Simulation summary

Task: estimate the DFT-r2SCAN result for a Mg$_{Ag}$ center (site 3 of 3) in dyscrasite (Ag$_{3}$Sb) (Pmm2, No. 25) (8.33% Mg doping).
Answer: unit-cell edge length a 3.233 Å, unit-cell edge length b 4.710 Å, lattice parameter c 5.217 Å, mean dopant–neighbour distance over the 12 closest atoms 3.029 Å and relative variation of the volume per atom 0.678 %

Task: estimate the DFT-PBE result for a 2D slab of Ta$_{2}$WS$_{6}$.
Answer: electron work function 5.9 eV

Q: What does DFT-PBE give for TaNb (Pm-3m)?
A: The DOS within ~0.4 eV of E$_{F}$ is 1.324 states/eV per atom.

Task: estimate the optB88-vdW result for a 2D slab of 1T-hafnium disulfide (4 layers thick).
Answer: electron affinity 5.4 eV

Task: estimate the DFT-PBEsol result for Ti2BC (P21/m) (remark: without LO-TO splitting).
Answer: top zone-centre optical mode 768 cm^-1

Task: estimate the PET-OMat-S+D3(BJ) (machine-learned potential) result for a 2D slab of ordered WS$_{1.5}$Se$_{0.5}$ (Pm, No. 6) (2 layers thick).
Answer: cleavage energy 0.5 J/m2

Q: What does DFT-r2SCAN give for the (100) facet of SrAl$_{4}$ (I4/mmm, No. 139) (thickness t = 13.2 Å)?
A: The DOS within ~0.2 eV of E$_{F}$ is 0.267 states/eV per atom.

Task: estimate the DFT-PBEsol result for the (11-20) facet of TiTaC$_{2}$ (R-3m, No. 166) (thickness t = 9.3 Å).
Answer: electron work function 4.1 eV

Q: What does HSE03 give for a 2D slab of ordered VCl$_{1.5}$Br$_{1.5}$?
A: The net spin moment is 0.5 μB/atom.

Task: estimate the PET-MAD-S 1.6 (machine-learned potential) result for ordered In$_{0.8}$Al$_{0.2}$P (R3m, No. 160).
Answer: formation energy -0.4 eV/atom

Task: estimate the LDA (VWN) result for a 2D slab of PdAs$_{2}$ (palladium diarsenide) (I4/mmm, No. 139) (3 layers thick) (remark: doubtful).
Answer: DOS within ~0.2 eV of E$_{F}$ 0.415 states/eV per atom

Q: What does DFT-r2SCAN give for the (10-10) facet of h-zirconium ruthenium phosphide (thickness t = 22.2 Å)?
A: The electron work function is 3.5 eV.

Q: What does RPBE give for Ca$_{2}$Ni$_{5}$Zn$_{5}$ (P-3m1, No. 164)?
A: The cell volume per atom is 16 Å^3/atom.

Q: What does MACE-MPA-0 (machine-learned potential) give for H$_{2}$Zn$_{4}$AsPO$_{10}$ (P1, No. 1)?
A: The cell volume per atom is 12 Å^3/atom.

Q: What does DFT-PBE give for MgGaAlO$_{4}$ (Imma, No. 74)?
A: The unit-cell edge length a is 5.832 Å, the unit-cell edge length b is 5.913 Å and the lattice parameter c is 8.333 Å.

Q: What does HSE06@PBE give for demicheleite-(Cl) (bismuth sulfochloride)?
A: The theoretical largest gap near E$_{F}$ is 2.475 eV and the theoretical electronic gap between occupied and empty levels is 2.475 eV.
As measured, it has a band gap of 1.89 eV (experimental value quoted from Springer Materials).

Task: estimate the DFT-PBE result for ScMnNi$_{2}$P$_{2}$ (Pmc2$_{1}$, No. 26).
Answer: net spin moment 0.6 μB/atom

Q: What does DFT-PBEsol give for CoRu2Si6 (Immm)?
A: The ρ is 5.753 g/cm^3, the ⟨d$_{NN}$⟩ is 2.301 Å, the unit-cell edge length a is 3.684 Å, the unit-cell edge length b is 6.120 Å, the lattice parameter c is 11.00 Å and the average distance between Ru and its 8 nearest neighbours is 2.472 Å.

Task: estimate the DFT-PBEsol result for a neutral Mn-on-Ti antisite in Mn2ZrTiO6 (R3) (40-atom cell, from the pure elements).
Answer: formation energy E$_{f}$ 4.1 eV

Task: estimate the DFT-PBE result for the (100) facet of SnCd$_{2}$F$_{6}$ (I4/mmm, No. 139) (thickness t = 4.0 Å).
Answer: electron affinity 4.2 eV

Q: What does DFT (LDA) give for a 2D slab of ordered Sn$_{0.75}$Ge$_{0.25}$O?
A: The harmonic mean of the directional hole effective masses is 1.053 m_0.

Q: What does DFT-PBEsol give for the (11-20) surface of In3PSb2 (P3m1) (6.7 Å film)?
A: The IP is 4.8 eV.

Q: What does DFT-PBEsol give for Zr$_{4}$ZnGeC$_{2}$ (P-6m2, No. 187)?
A: The DOS within ~0.4 eV of E$_{F}$ is 0.502 states/eV per atom.

Task: estimate the DFT (LDA) result for the (10-10) facet of wurtzite zinc oxide (P6$_{3}$mc, No. 186) (thickness t = 8.4 Å).
Answer: electron affinity 4.9 eV
In the lab, it shows an electron affinity of 4.6 eV ((10-10) face).

Q: What does PBE+rVV10L give for a Bi$_{Se}$ center (site 3 of 4) in ordered In$_{0.25}$Ga$_{0.75}$Se (P3m1, No. 156) (on 1 of 16 sublattice sites) (remark: doubtful: the moment doesn't fit the electron count, so bands are partly filled on this k-mesh)?
A: The theoretical largest gap near E$_{F}$ is 0.210 eV and the theoretical electronic gap between occupied and empty levels is 0.000 eV.

Task: estimate the DFT-r2SCAN result for Hf substituting for Ta (6-fold site) in Ta2VN3 (P-6) (16.7% Hf).
Answer: DOS within ~0.4 eV of E$_{F}$ 0.164 states/eV per atom

Task: estimate the DFT-PBE result for the (11-20) surface of GaInAsSb (P3m1) (6.5 Å film) (remark: doubtful: it includes the strain energy of another functional's geometry).
Answer: surface energy 0.4 J/m2

Task: estimate the PBE+D3(BJ) result for PtSTe (P3m1, No. 156).
Answer: unit-cell edge length a 3.835 Å and lattice parameter c 4.739 Å

Task: estimate the PBE+D3(BJ) result for Mg$_{6}$P$_{3}$BrCl$_{2}$ (R32, No. 155).
Answer: harmonic mean of the directional hole effective masses 0.640 m_0

Q: What does rVV10 give for a Ge$_{Sb}$ center in ordered AlP$_{0.5}$Sb$_{0.5}$ (P-4m2, No. 115) (on 1 of 8 sublattice sites)?
A: The energy of substitution is 0.7 eV.

Task: estimate the PET-OMat-S (machine-learned potential) result for RuNiPtAl3 (C2/m).
Answer: formation energy -0.8 eV/atom

Q: What does PBE+D3(BJ) give for a 2D slab of VSnS$_{4}$ (P2/m, No. 10) (2 layers thick)?
A: The electron work function is 6.0 eV.